Rb₂TiSi₆O₁₅ in Cc, #9; r2SCAN meta-GGA; ΔEf: -2.99 eV/atom
Cu₃SiTe₄ in I4̄2m, #121; r²SCAN+rVV10; ΔEf: -0.12 eV/atom
LaFeO₃ perovskite in Pnma, #62; r2SCAN meta-GGA; ΔEf: -2.79 eV/atom; vs experiment: formation enthalpy = -1351 kJ/mol, or -2.801 eV/atom (compiled experimental thermochemistry)
Ba6Si2O in P21/c; r2SCAN meta-GGA; ΔEf: -0.86 eV/atom
Cr₃GeN in P4̄2₁m, #113; r2SCAN meta-GGA; ΔEf: -0.32 eV/atom
NbP in Fm-3m, no spin; r2SCAN meta-GGA; ΔEf: -0.71 eV/atom
TlAg7Al8S16 in I-4; r2SCAN meta-GGA; ΔEf: -0.90 eV/atom
Ti₇GeO₁₆ in P1, #1; r²SCANh; ΔEf: -3.16 eV/atom
Pt8In in I4/mmm; r2SCAN meta-GGA; ΔEf: -0.19 eV/atom
AgCdZnGaS₄ in I4̄, #82; r²SCAN+rVV10; ΔEf: -0.75 eV/atom
CaTiO₃ in R3c, #161; r2SCAN meta-GGA; ΔEf: -3.44 eV/atom; vs experiment: CaTiO3 (Pnma): formation enthalpy = -1660.6 kJ/mol (298 K)
Li₁₀SiP₂S₁₂ in P4₂mc, #105; HSE06 hybrid DFT; ΔEf: -1.10 eV/atom
TiW8 in I4/mmm; r2SCAN meta-GGA; ΔEf: -0.06 eV/atom
arsenopyrite-type FeAsSe; r²SCANh; ΔEf: -0.07 eV/atom
HfPtSi in F4̄3m, #216; r2SCAN meta-GGA; ΔEf: -1.11 eV/atom
Ta₁₁IrSi₂₄ in C2, #5; r2SCAN meta-GGA; ΔEf: -0.42 eV/atom